Calculated properties

monoclinic Ti4MoAl3 (space group Cm) ((100) biaxial strain ε∥ = -3%, ordered-cell indexing) was studied in PBEsol, where its lattice constant a equals 10.33 Å, its lattice constant b equals 8.850 Å and its lattice constant c equals 2.724 Å.
Within PBEsol, CsCl-type LiAg (space group Pm-3m) is found to have a lattice constant a of 3.110 Å, a density of 6.340 g/cm³, a mean distance to the nearest neighbour of 2.693 Å and a shortest distance between two atoms of 2.693 Å. Experiment gives it a = 3.174 Å (cubic) and a density of 5.99 g/cm³ (CsCl type).
Within PBE, a substitutional As impurity at the Te site (site 1 of 2) in triclinic Cd3SSeTe (space group P1) (1 in every 4 substituted) is found to have a lattice constant a of 4.362 Å, a lattice constant b of 7.573 Å, a lattice constant c of 11.72 Å, a mean distance from the doped site to its 4 nearest neighbours of 2.626 Å and a change in volume per atom of -2.173 %.
Within PBEsol, tetragonal InGa2AlP4 (space group P-4m2) is found to have a lattice constant a of 3.924 Å and a lattice constant c of 11.14 Å.
Within PBEsol, AlB2-type CrB2 is found to have a lattice constant a of 2.956 Å, a lattice constant c of 2.932 Å, a density of 5.511 g/cm³, a mean distance to the nearest neighbour of 1.888 Å and a shortest distance between two atoms of 1.707 Å. Measurements on CrB2 (P6/mmm) find a = 2.973, c = 3.071 Å and a density of 5.15 g/cm³.
Within PBE, a substitutional Zn impurity at the Al site (site 2 of 2) in rhombohedral ScGaAl2S6 (space group R3) (1 in every 6 substituted) is found to have a lattice constant a of 6.257 Å, a lattice constant c of 16.76 Å, a mean distance from the doped site to its 6 nearest neighbours of 2.529 Å and a change in volume per atom of 0.588 %.
Within PBE+D3(BJ), monoclinic W2Mo2SeTe7 (space group Pm) is found to have a lattice constant a of 6.275 Å, a lattice constant b of 3.447 Å and a lattice constant c of 13.43 Å.
Within PBEsol, B2 SmCd is found to have a lattice constant a of 3.813 Å, a density of 7.872 g/cm³, a mean distance to the nearest neighbour of 3.302 Å and a shortest distance between two atoms of 3.302 Å. In the lab, it shows a = 3.771 Å (diffraction).
Ag2CuSn (space group Pmn21) was studied in PBEsol, where its lattice constant a equals 4.603 Å, its lattice constant b equals 4.979 Å, its lattice constant c equals 5.858 Å, its density equals 9.847 g/cm³, its mean distance to the nearest neighbour equals 2.806 Å and its shortest distance between two atoms equals 2.797 Å.
An isolated sheet of HfSe2 was studied in PBE, where its lattice constant a equals 3.772 Å, its mean distance to the nearest neighbour equals 2.688 Å, its height between the outermost atoms equals 3.152 Å and its mean distance from Se to its 3 nearest neighbours equals 2.688 Å.
A substitutional Si impurity at the B site (site 1 of 3) in monoclinic B3Al4NAs6 (space group Cm) (1 in every 9 substituted) was studied in PBEsol, where its lattice constant a equals 6.290 Å, its lattice constant b equals 3.632 Å, its lattice constant c equals 21.43 Å, its mean distance from the doped site to its 4 nearest neighbours equals 2.405 Å and its change in volume per atom equals 2.182 %.
monoclinic Mg3Cd5Se2Te6 (space group Cm) was studied in LDA, where its lattice constant a equals 7.703 Å, its lattice constant b equals 4.447 Å and its lattice constant c equals 29.12 Å.